An In(Al) center in CuPt-ordered Ga0.5Al0.5As (1 in 7) was studied in PBEsol, where its theoretical largest gap near E_F equals 0.673 eV and its theoretical ε(lowest unoccupied) − ε(highest occupied) equals 0.673 eV.

Within rev-vdW-DF2, a Te(I) center in BiSeI in Pnma, no. 62 (1 in 8) is found to have a theoretical largest gap near E_F of 0.863 eV and a theoretical ε(lowest unoccupied) − ε(highest occupied) of 0.141 eV. In the lab, undoped BiSeI (Pnma) shows an optical gap of 1.3 eV (light polarised E parallel to c).

Within PBE0@PBE, a neutral V(O) center (site 3 of 8) in ordered Sn0.125Ge0.125Si0.75O2 in C2, no. 5 (24-atom cell) is found to have a theoretical largest gap near E_F of 6.199 eV and a theoretical ε(lowest unoccupied) − ε(highest occupied) of 6.199 eV.

A neutral In(Al) center in InAlO3 in P6_3/mmc, no. 194 (30-atom cell) was studied in PBEsol, where its theoretical largest gap near E_F equals 2.185 eV and its theoretical ε(lowest unoccupied) − ε(highest occupied) equals 2.185 eV.

I substituting for Se (site 1 of 3) in PbPSe3 in P21/c (1 in 24) was studied in HSE06@PBE, where its theoretical largest gap near E_F equals 0.929 eV, its theoretical ε(lowest unoccupied) − ε(highest occupied) equals 0.741 eV, its M_tot per cell equals 0.999 μB and its highest spin magnetic moment among all atomic sites equals 0.159 μB. As measured, undoped PbPSe3 (P21/c) has a band gap of 1.88 eV.

A neutral V(Se) center (site 2 of 2) in Cd3S2Se in Cm, no. 8 (36-atom cell) was studied in HSE03, where its theoretical largest gap near E_F equals 2.304 eV and its theoretical ε(lowest unoccupied) − ε(highest occupied) equals 2.304 eV.

ordered GaSe0.75S0.25 in P3m1, no. 156 was studied in GLLB-SC, where its theoretical largest gap near E_F equals 1.724 eV and its theoretical ε(lowest unoccupied) − ε(highest occupied) equals 1.724 eV.

A neutral In(Ga) center (site 1 of 4) in ordered In0.5Ga0.5N in P3m1, no. 156 (48-atom cell) was studied in HSE06@PBE, where its theoretical largest gap near E_F equals 1.134 eV and its theoretical ε(lowest unoccupied) − ε(highest occupied) equals 1.134 eV. In the lab, In0.5Ga0.5N (alloy, wurtzite, P63mc) shows a band gap of 1.75 eV (film, 295 K, optical absorption).

Within LDA, a neutral Li(i) center in rock-salt ZnO (32-atom cell) is found to have a theoretical largest gap near E_F of 1.034 eV and a theoretical ε(lowest unoccupied) − ε(highest occupied) of 0.000 eV. When undoped ZnO (hexagonal, P63mc) is measured, the band gap is 3.3 eV.

Mo2SeTe3 in P3m1 was studied in optB88-vdW, where its theoretical largest gap near E_F equals 0.553 eV and its theoretical ε(lowest unoccupied) − ε(highest occupied) equals 0.553 eV.

Within WC, a neutral Li(i) center in GaAl2PAs2 in P3m1, no. 156 (24-atom cell) is found to have a theoretical largest gap near E_F of 1.103 eV and a theoretical ε(lowest unoccupied) − ε(highest occupied) of 0.000 eV.

Within PBE+D3, a Si(B) center in AlBAs2 in R3m, no. 160 (1 in 7) is found to have a theoretical largest gap near E_F of 0.356 eV and a theoretical ε(lowest unoccupied) − ε(highest occupied) of 0.000 eV.